With PW91, we obtain for a (010) film of Ga₂AlAsSb₂ (~9 Å slab cut parallel to the {100} planes of the tetragonal parent structure) a calculated smallest direct gap of 0.788 eV.

With PBE0@PBE, we obtain for a sheet of CdI2-type GeI2 (P-3m1) (1 layer) a calculated energy band gap of 3.57 eV. When bulk GeI2 (P-3m1) is measured, the band gap is 2.59 eV (optical measurement).

With SCAN, we obtain for GeSi₈C₃ (#8) a near-Fermi-level density of states (DOS, window half-width ≈ 0.4 eV) of 0.099 states/eV per atom.

With PBEsol, we obtain for ZrHfC₂(101̄0) surface (#166) (4.7-Å-thick slab) a surface energy per unit area of 4.22 J m-2.

With HSE06, we obtain for wurtzite aluminum arsenide(112̄0) surface (#186) (8.0-Å-thick slab) a calculated energy band gap of 2.35 eV. Measurements on bulk AlAs (zincblende, F-43m) find a band gap of 2.15 eV (300 K, indirect, excitonic gap, photoluminescence).

Calculations on the (010) surface of IrPd3 (P21/m) (7.7 Å film) with PBEsol yield a surface energy per unit area of 2.24 J m-2.

Calculations on Pt₂GeSi(100) surface (#31) (3.6-Å-thick slab) with LDA (remark: doubtful) yield an E_vac − E_F of 5.04 eV.

With PBE0@PBE, we obtain for GaAl₅N₆(101̄0) surface (#157) (9.4-Å-thick slab) a CBM depth below vacuum of 2.40 eV.